Calculated properties

| compound | symmetry | system | method | remark | calculated band gap [eV] | expt. |
|---|---|---|---|---|---|---|
| Ag2Fe2TeS3 | C2 | - | r2SCAN | not the ground state; doubtful | 0.00 | - |
| WC-type TaC | P-6m2 | - | HSE06 | - | 0.00 | - |
| α-silver aluminium oxide | - | at a pressure of 6 GPa | LC-ωPBE | - | 8.45 | AgAlO2 (3-layer polytype, R-3m) at ambient pressure: band gap = 3.2 eV (powder, diffuse reflectance) |
| Ir7Cu | Fm-3m | on the lattice of Pt7Cu | LDA | - | 0.00 | - |
| hexagonal digallium trisulfide | - | (11$\bar{2}$0) in-plane biaxial strain of +2% | HSE06 | - | 2.85 | unstrained Ga2S3 (α): band gap = 3.42 eV (77 K, transmission and reflectivity) |
| WSSe | P$\bar{3}$m1, trigonal | (0001) in-plane biaxial strain of -0.8% | GFN1-xTB (tight binding) | - | 1.44 | WSSe (P3m1): optical gap = 1.84 eV (film, 1 layer, photoluminescence band centre) |
| Mg$_2$Zn$_2$STe$_2$Se | Pm, monoclinic | - | TASK | - | 2.61 | - |
| CsKNa$_2$Te$_2$ | P4mm, tetragonal | (110) in-plane biaxial strain of +2.4% | rSCAN | - | 2.25 | - |
| Na$_2$MnSnS$_4$ | I$\bar{4}$, tetragonal | (001) in-plane biaxial strain of +3% | PBE0 | - | 3.61 | unstrained NaSn0.5Mn0.5S2 (alloy, trigonal, R-3m): band gap = 0.7 eV |
| SrNiGaGe2 | I4mm | in the unit cell of SrNiSnGe2 | BEEF-vdW | - | 0.00 | - |
| kesterite copper cadmium germanium selenide | - | - | HSE06 | - | 1.00 | Cu2CdGeSe4 (tetragonal stannite, I-42m): band gap = 1.2 eV (single crystal, 300 K, optical absorption) |
| tetra-auricupride (AuCu) | - | [110] axis strained uniaxially by +2% | HSE06 | doubtful: it relaxed to a cell whose proportions differ from the given one's by over 8% | 0.00 | - |
| Sr$_2$CaSbBrCl$_2$ | P4/mmm, tetragonal | - | r2SCAN | - | 1.93 | - |
| La$_2$IrNi | R3m, rhombohedral | - | HSE06+D3(BJ) | - | 0.00 | - |
| NaLiZnSiSe$_4$ | Pc, monoclinic | - | DD-r2SCANH | - | 4.13 | - |
| BaCa$_2$SeO$_6$ | R$\bar{3}$, rhombohedral | (0001) in-plane biaxial strain of +2% | HSE06 | - | 4.42 | - |
| CsLiO | P4/nmm, tetragonal | - | WC | - | 1.77 | - |
| PbBiVO$_5$ | P$\bar{1}$, triclinic | [001] axis strained uniaxially by -1.5% | HSE06 | - | 3.92 | - |
| SrCuO2 | Cmcm | at 5 GPa | HSE06 | - | 0.00 | SrCuO2 (Cmcm): optical gap = 1.42 eV (roughly, for light polarised along the Cu–O chains, at 300 K, by optical absorption and photoreflectance, on a single crystal) |
| CaIn$_2$Cl$_4$ | C2/m, monoclinic | - | HSE06 | - | 3.83 | - |
| KNaTl$_2$I$_4$ | P2/m, monoclinic | [100] axis strained uniaxially by +1.5% | evGW@r2SCAN | - | 4.83 | - |
| silicon(IV) fluoride | I$\bar{4}$3m, cubic | - | rVV10 | - | 7.35 | - |
| MoAg$_2$ | R$\bar{3}$m, rhombohedral | - | r2SCAN+SOC | - | 0.00 | - |
| MnGa2S4 | I-4 | +3% biaxial strain in the (001) plane, other dimensions held | rVV10+U | - | 1.90 | unstrained MnGa2S4 (I-4): band gap = 3.75 eV (single crystal, along c, spectroscopic ellipsometry) |